First-principles data

The (110) surface of Rb4GaI5 (space group I4) (15.9 Å film) was studied in DFT-HSE06, where its computed band gap equals 4.03 eV.
The Co(Cu) defect in MgPtCuIn (space group F4̄3m, no. 216) (substituted fraction x = 1/8) was studied in PBEsol+DMFT, where its largest lasting moment of a d shell in the paramagnet equals 1.067 μB and its largest instantaneous moment of a d shell equals 1.604 μB.
Experimentally, undoped OsP4 (r, CdP4 type, P21/c) has a band gap of 0.4 eV (powder, 300 to 500 K, thermal gap, twice the resistivity activation energy, resistivity vs temperature). Within DFT-HSE06, the V(P)× defect (next to 2 Os and 2 P) in alpha-OsP₄ (space group P2₁/c, no. 14) (cell size N_atoms = 30) is found to have a computed widest gap near the Fermi level of 0.397 eV, a computed gap between filled and empty levels of 0.397 eV, a net spin moment of the cell of 1 μB and a largest spin moment on one atom of 0.214 μB.
The Hgᵢ× defect in CdHg₄Zn₃Te₈ (space group Cmm2, no. 35) (relative to the pure elements, supercell of 32 atoms) was studied in r2SCAN+D3(BJ) (remark: doubtful: it includes the strain energy of another functional's geometry), where its defect formation energy equals 1.40 eV.
Within DFT-PBEsol, the KBiTe₂ (112̄0) surface (space group R3̄m, no. 166) (4.5 Å thin film) is found to have an electron affinity of 2.94 eV.
Within PET-MAD-S 1.6+D3(BJ) (machine-learned potential), ScIn₂AlGaN₅ (space group Cm, no. 8) is found to have a transverse speed of sound in a polycrystal of 3.558 km/s and an elastic Debye temperature of 501.1 K.
Within HISS, the PbSnSSe (010) surface (space group Cm, no. 8) (6.3 Å thin film) is found to have an electron affinity of 4.07 eV.
Within DFT-HSE06, the (10-10) surface of Ca2Pd6Ge3 (space group P-62m) (6.3 Å film) is found to have a work function of 3.39 eV.
The (100) surface of HfNbAu (space group P4/nmm) (3.4 Å film) was studied in MS0, where its work function equals 3.73 eV.
Within PET-MAD-S 1.6 (machine-learned potential), the Ta₂C (101̄1) surface (space group P3̄1m, no. 162) (10.1 Å thin film) is found to have a surface energy of 3.35 J/m².
The Cd(Ag) defect (next to 2 Ag, 4 Cu, 2 In and 3 Sn) in Ag₃Cu₂InSn₂ (space group Pm, no. 6) (substituted fraction x = 1/12) was studied in DFT-r2SCAN, where its substitution energy equals 0.09 eV.
A thin film exposing the (110) face of Ba₂ZnIn (ca. 14 Å thick, outermost barium exchanged for calcium) was studied in HSE03, where its work function equals 3.18 eV.
The Al(Ge) defect (next to 2 Ge and 2 Si) in ordered Si₀.₅Ge₀.₅ (space group R3, no. 146) (substituted fraction x = 1/16) was studied in DFT-r2SCAN, where its lattice constant a equals 9.595 Å, its lattice constant c equals 5.887 Å, its mean distance from the doped site to its 4 nearest neighbours equals 2.466 Å and its change in volume per atom equals 0.013 %.
the ScHfIr₂ (110) surface (space group P4/mmm, no. 123) (4.4 Å thin film) was studied in DFT-HSE06, where its computed band gap equals 0.00 eV.
the KO₃I (010) surface (space group P2₁/m, no. 11) (6.4 Å thin film) was studied in DFT-PBEsol, where its electron affinity equals 2.64 eV.
the HfNi₂As₂ (112̄0) surface (space group P3̄m1, no. 164) (7.9 Å thin film) was studied in DFT-r2SCAN, where its work function equals 4.60 eV.
The (010) surface of MgCdSeTe (space group Cc) (17.6 Å film) was studied in DFT-HSE06, where its mean distance to the nearest neighbour equals 2.638 Å, its distance between the film's outermost nuclei equals 16.08 Å and its shortest distance between two atoms equals 2.513 Å.
the Mn₃Co₄Ga (100) surface (space group I4/mmm, no. 139) (4.0 Å thin film) was studied in DFT-r2SCAN, where its mean distance to the nearest neighbour equals 2.421 Å, its distance between the film's outermost nuclei equals 3.705 Å and its shortest distance between two atoms equals 2.299 Å.
Measurements on bulk CuSe2Cl (P21/c) find an optical gap of 1.6 eV (single crystal, 298 K, spectral reflectance). A nanosheet of CuSe₂Cl (space group P2₁/c, no. 14) (layer count 2) was studied in HISS+SOC, where its computed smallest direct gap equals 2.044 eV and its hole mass (harmonic mean over directions) equals 0.823 m_e.
The V(Na)× defect (site 3 of 4) in Na₅InS₄ (space group P2₁/m, no. 11) (cell size N_atoms = 40) was studied in DD-r2SCANH, where its computed widest gap near the Fermi level equals 3.260 eV and its largest spin moment on one atom equals 0.071 μB.
As measured, Mn3WO6 (Ni3TeO6-type, R3) has an ordered moment of 4.4 μB (for Mn, 5 K, neutron powder diffraction). Mn₃WO₆ (space group R3̄, no. 148) was studied in r2SCAN+rVV10 (remark: not the ground state), where its largest spin moment on one atom equals 4.250 μB.
Within GW (G₀W₀@r2SCAN), the Cl(F) defect in KBrF₄ (space group I4/mcm, no. 140) (substituted fraction x = 1/16) is found to have a computed widest gap near the Fermi level of 7.183 eV and a computed gap between filled and empty levels of 7.183 eV.
Within DFT-HSE06, a neutral Mo-on-Si antisite (next to 8 Mo and 2 Si) in TaMo4Si3 (space group C2/c) (32-atom cell, from the pure elements) (remark: doubtful: it includes the strain energy of another functional's geometry) is found to have a defect formation energy of 2.82 eV.
YNi₄ZnSn₂ (space group R3̄m, no. 166) was studied in GAM (remark: doubtful: it includes the strain energy of another functional's geometry), where its energy of formation equals -0.31 eV per atom.
Within DFT-r2SCAN, MgCd₃HgSeTe₄ (space group P1, no. 1) is found to have a density of 5.701 g/cm³, a mean distance to the nearest neighbour of 2.726 Å, a lattice constant a of 6.452 Å, a lattice constant b of 7.896 Å, a lattice constant c of 7.899 Å and a mean distance from Cd to its 4 nearest neighbours of 2.798 Å.
Within PBEsol+SOC, Ir₂Pd₂CoNi₃Si₄ (space group Fmm2, no. 42) (remark: doubtful: it includes the strain energy of another functional's geometry) is found to have an energy of mixing from IrPdNi2Si2 and IrPdCo2Si2 in the P4mm structure of -3.961 meV/atom.
ZrTaIr₂ (space group P4/mmm, no. 123) was studied in TM, where its density of states within about 0.4 eV of the Fermi level equals 0.721 states/eV per atom.
The V(Mo)× defect (site 2 of 2) in ZrMoN₂ (space group R3̄, no. 148) (relative to the pure elements, supercell of 48 atoms) was studied in DFT (LDA) (remark: doubtful: it includes the strain energy of another functional's geometry), where its defect formation energy equals 2.18 eV.
Within DFT-r2SCAN, the Ge(V)× defect (6-fold site) in V₅GaGe₂ (space group C2/c, no. 15) (cell size N_atoms = 32) is found to have a density of states within about 0.4 eV of the Fermi level of 0.756 states/eV per atom.
Ni₃AgAl₄ (space group P4/mmm, no. 123) was studied in SevenNet-l3i5 (machine-learned potential), where its energy of formation equals -0.54 eV per atom.
the TiV₅ (110) surface (space group C2/m, no. 12) (14.5 Å thin film) was studied in DFT-HSE06, where its density of states within about 0.2 eV of the Fermi level equals 0.895 states/eV per atom.
K₂MoO₂S₂ (space group C2/c, no. 15) was studied in DFT-PBEsol, where its volume equals 22.9 Å³ per atom.